Crystal; Space group; Case; Method; Remark; Result; measured
trigonal Al3 Cu1 Ru2; #156; in the unit cell of Ag2CuAl3; PBEsol; -; "mean density of states in a window of roughly ±0.2 eV centred on EF 0.644 states/eV per atom; direction-averaged Drude plasma frequency 3.231 eV; ħω_p,ab 3.830 eV; bare c-axis plasma frequency ωp,c 1.409 eV; product of resistivity and electron mean free path, averaged over directions 16.02 10⁻¹⁶ Ω m²; ρλ perpendicular to the c-axis 11.71 10⁻¹⁶ Ω m²"; -
BI3; P63/m; at 4 GPa; HSE06+D3; -; "a-axis length 6.555 Å; lattice parameter c 6.569 Å; crystallographic density Dx 5.320 g cm⁻³; mean nearest-neighbour (NN) spacing 2.093 Å; minimum first-shell coordination distance d_min of B 2.093 Å; longest B–neighbour distance in the first coordination sphere 2.093 Å"; "BI3 (BCl3 type, P63/m) at ambient pressure: a = 7.086 Å; BI3 (P63/m) at ambient pressure: density = 3.96 g/cm³ (298 K)"
SnGe3; R3m; +1% biaxial strain in the (0001) plane; PBEsol; -; "mean density of states in a window of roughly ±0.2 eV centred on EF 0.074 states/eV per atom; energy relative to the unstrained structure 2.078 meV/atom; mean in-plane stress σ∥ (positive = tensile) 1.262 GPa"; -
orthorhombic ordered Hg0.5Cd0.5Se; #26; -; OFR2; -; E_f -0.44 eV/atom; -
tetragonal Al4 Ge1 Sb2 Te1; #121; -; HSE06; -; maximum zone-centre vibrational frequency of the computational cell 363.1 cm⁻¹; -
VCrIr3Mn3; P-6m2; +2% uniaxial strain along [11-20], other dimensions held; PBEsol; doubtful; "mean nearest-neighbour (NN) spacing 2.539 Å; longest Cr–neighbour distance in the first coordination sphere 2.676 Å"; -
orthorhombic Ir1 Pt1 Ru1 Ti1; #47; -; r²SCAN; -; "e-ph coupling constant 0.531; average distance an electron travels between collisions at room temperature 5.849 nm"; -
trigonal F1 O1 Ru1; #156; -; r2SCAN+rVV10+SOC; -; net magnetic moment μ 0.33 μ_B/atom; -
PtGaAl2; Cmcm; -; PBEsol; -; "mean density of states in a window of roughly ±0.2 eV centred on EF 0.242 states/eV per atom; G_Hill 36.26 GPa; VRH-averaged elastic modulus E 98.90 GPa; Poisson's ratio (Voigt–Reuss–Hill average) 0.364; polycrystalline longitudinal elastic wave velocity vl 4.575 km s⁻¹; shear sound speed (polycrystalline) 2.117 km s⁻¹"; -
orthorhombic H4 Na1 Sc1; #63; -; PET-MAD-S 1.6+D3(BJ) (machine-learned potential); doubtful: it relaxed to a cell whose proportions differ from the given one's by over 8%; softest optical mode frequency at q = 0 (negative if unstable) -318.8 cm⁻¹; -
1T-HfSe2; -; strained +1.5% in shear between [1-100] and [0001]; LDA; -; calculated band-gap energy 0.32 eV; unstrained HfSe2 (P-3m1): band gap = 1.1 eV
hexagonal C1 Hf1 Nb1 Sn1; #187; -; PBEsol; -; mean density of states in a window of roughly ±0.2 eV centred on EF 0.564 states/eV per atom; -